elpasolite BiKCs2Cl6; r²SCAN+rVV10; V/N: 35.2 Å³ per atom
Lu3TlK2O6 (space group C2/m, No. 12); HSE06; calculated VBM–CBM gap: 3.92 eV
In2SiS4 (space group I-4); r2SCAN; formation energy per atom: -0.65 eV/atom
Ba(OH)2·H2O (space group Cm); r2SCAN; V/N: 10.2 Å³ per atom
Cr2O5 (space group C2/c, No. 15); r2SCAN; formation energy per atom: -1.74 eV/atom
TiTe2O6 (space group P21/c); r2SCAN; ρ_calc: 5.60 g cm⁻³; cohesive energy: 4.64 eV/atom
Bi2O2Se (space group R-3); r²SCAN+D4; V/N: 21.0 Å³ per atom; vs experimental value: Bi2O2Se (I4/mmm): volume 18.49 Å³/atom (diffraction)
IrCdNa2O4 (space group P2/m, No. 10); r2SCAN; calculated VBM–CBM gap: 0.00 eV